Simulation summary

| crystal | symmetry | theory | remark | result | experiment |
|---|---|---|---|---|---|
| Heusler Ni2VSn | Fm-3m | BLYP | in its own antiferromagnetic order | magnetic moment 0.00 μB/atom | - |
| half-Heusler HfCoSb | - | BEEF-vdW | - | bulk modulus 137 GPa | - |
| Fe₃Al₂Si₃O₁₂ | Ia-3d, No. 230 | r²SCAN+rVV10 | - | volume 9.5 Å³/atom | volume = 9.54 Å³/atom (100 K, diffraction) |
| CrOCl | Pmmn | MS2 | - | lattice constant a 3.190 Å; lattice constant b 3.880 Å; lattice constant c 8.213 Å | a = 3.179 Å (on the paper's own axes) |
| EuGa₂Se₄ | Fddd, No. 70 | rVV10 | in its own antiferromagnetic order | magnetic moment 0.00 μB/atom | - |
| B33 ZrNi | - | DFT-PBE | - | volume 16.8 Å³/atom | volume = 16.65 Å³/atom (diffraction) |
| NaCl-type LiH | - | PBE0 | - | lattice constant a 3.991 Å | a = 4.08 Å (NaCl type, 298 K) |
| CaGa2O4 | Pna21 | HSEsol | - | calculated least direct gap 4.90 eV | - |
| chalcopyrite AgInSe₂ | I-42d, No. 122 | PBE0 | - | volume 28.2 Å³/atom | volume = 27.00 Å³/atom (diffraction) |
| stannite Cu2ZnGeSe4 | I-42m | r²SCAN0 | - | volume 21.7 Å³/atom | volume = 21.73 Å³/atom (diffraction) |
| Rb₂In₂(Te₄O₁₀)(TeO₃)₂ | P-1, No. 2 | LAK | - | formation energy -1.47 eV/atom | - |
| HgCdSBr | Cmmm, No. 65 | B3LYP | - | formation energy -0.30 eV/atom | - |